At the r²SCAN level, In2Bi in No. 194 shows a bulk modulus of 41 GPa.
As measured, P (Cmce) has a volume of 19.03 Å³/atom (293 K, diffraction). According to r²SCAN+D4, P in No. 12 has a mean atomic volume of 26.1 Å³/atom.
At the r²SCAN level, MnGa2 in No. 123 shows a shear modulus of elasticity of 47 GPa and a modulus of elasticity in tension of 116 GPa.
At the r²SCAN level, FeCoGe2 in No. 4 shows a density ρ of 8.67 g/cc, a formation energy ΔEcp relative to the most competing phases of 151 meV atom⁻¹, a cohesion energy of 4.25 eV/atom and a density of states at the Fermi level of 0.43 per eV per atom.
According to a learned potential, LiCu2 in No. 227 (pair: Cu Li) has a minimum ΔE_swap for one atom pair (MLIP energies and geometries, no DFT relaxation) of 0.64 eV and a machine-learned potential energy difference, lowest competing ordering minus the given structure, in cells relaxed by that potential and not by DFT (smallest cells, or any size if clearly below that structure) of 87 meV atom⁻¹.
At the r²SCAN level, Sc2Pt5Al in No. 55 shows a mean atomic volume of 15.8 Å³/atom.
Experimentally, MgTe (P63mc) has a formation enthalpy of -208 kJ/mol (powder, tabulated experimental enthalpy). At the r²SCAN level, MgTe in No. 225 shows a formation enthalpy of -0.99 eV/atom.
At the r²SCAN level, Li3PaSe4 in No. 13 shows a mean atomic volume of 22.2 Å³/atom.
At the r²SCAN+U+rVV10 level, CuAs2O6 in No. 12 shows a density ρ of 5.83 g/cc and a formation energy ΔEcp relative to the most competing phases of -39 meV atom⁻¹.
At the r²SCAN+rVV10 level, the Mg2HgTe2Se (310) surface in No. 36 shows a specific surface energy of 0.40 J/m2.
According to r²SCAN+DMFT at 600 K with U = 8.9 eV, paramagnetic, SrV2O5 in No. 59 (u: 8.9, double counting: following, bands: r2scan, kelvin: 600) has a DMFT bandgap Eg in the PM phase of 1.41 eV, a largest screened local moment along one axis from paramagnetic DMFT of 1.00 Bohr magnetons and a max. local √⟨m_z²⟩ (DMFT) of 1.54 Bohr magnetons.
At the the RPA on a reaction (on r²SCAN's orbitals) level, Rh6Ga5 in No. 139 (reaction: release_Ga) shows a ΔE_RPA for Ga(s) release of 1.45 eV per Ga atom.